First-principles data

Measurements on unstrained CuAu (P4/mmm) find a volume of 14.39 Å³/atom (diffraction). EAM (force field) gives L10 CuAu (-4.5% biaxial strain in the (100) plane) a volume of 14.0 Å³/atom. MACE-MPA-0 (machine-learned potential) gives Mn2NiPdAl4 (Pmmm) (+4.5% biaxial strain in the (001) plane, other dimensions held) an energy relative to the unstrained cell of 39.29 meV/atom and a mean in-plane stress, positive in tension of 9.597 GPa. PBEsol gives Sn2CoZr4Hf2 (Amm2, No. 38) a density of states within about 0.2 eV of the Fermi level of 1.004 states/eV per atom, a shear modulus (Hill average) of 57.07 GPa, a Young's modulus (Hill average) of 148.1 GPa, a Poisson's ratio (Hill average) of 0.298, a longitudinal speed of sound in a polycrystal of 4.651 km/s and a transverse speed of sound in a polycrystal of 2.496 km/s. TM predicts that NiNb2 (Fmmm, No. 69) (on the lattice of Nb2Pd) has a density of states within about 0.2 eV of the Fermi level of 0.956 states/eV per atom and a mean Fermi velocity of 3.963 10⁵ m/s. r2SCAN gives CsKNa2Zn4P4 (I4mm) a formation energy of -0.49 eV/atom. PET-OMat-S (machine-learned potential) predicts that Pt6FeCr (P4/mmm, No. 123) has a formation energy of -0.23 eV/atom. GFN1-xTB (tight binding) gives SnSi5 (P3m1, No. 156) a lowest optical phonon at the zone centre (negative if imaginary) of 28.44 cm⁻¹. r²SCAN+rVV10 gives Cu3RuNi (Imm2, No. 44) (+3.38% shear strain between [010] and [100]) a density of states within about 0.2 eV of the Fermi level of 0.881 states/eV per atom. HSE06 gives GaO (P41212) a calculated smallest direct gap of 4.930 eV. MACE-MPA-0 (machine-learned potential) gives Bi2O5 (C2/c) a lowest optical phonon at the zone centre (negative if imaginary) of 63.81 cm⁻¹. PET-OMat-S (machine-learned potential) gives Cu7S5SeTe (R3m) a shear modulus (Hill average) of 11.66 GPa, a Young's modulus (Hill average) of 33.30 GPa, an elastic constant C11 of 86.89 GPa, an elastic constant C12 of 69.59 GPa, an elastic constant C13 of 65.71 GPa and an elastic constant C33 of 117.3 GPa. MACE-MPA-0 (machine-learned potential) predicts that Ru2DyBP (Cmcm, No. 63) (-1.5% biaxial strain in the (001) plane) has a volume of 14.8 Å³/atom. r2SCAN gives Rb2MnCl6 (Fm-3m) (spins parallel) a calculated band gap of 1.27 eV. PBEsol predicts that LaCuAuGe2 (I-4m2) has a formation energy of -0.62 eV/atom. r2SCAN predicts that ZnMg5Se5Te (P3, No. 143) has a hole mass (harmonic mean over directions) of 0.575 m_e. r²SCAN-L predicts that Cu8CoTi7 (Pmm2, No. 25) (remark: doubtful: it includes the strain energy of another functional's geometry) has a formation energy of -0.10 eV/atom.